How well do first-principles methods describe Sr2Sn(OH)8 (P21/c)?

Volume. Calculations give 9.82 Å³/atom with r2SCAN meta-GGA, 9.94 Å³/atom with HSE06 hybrid DFT and 9.64 Å³/atom with r2SCAN+rVV10. Measurements give 9.86 Å³/atom (diffraction).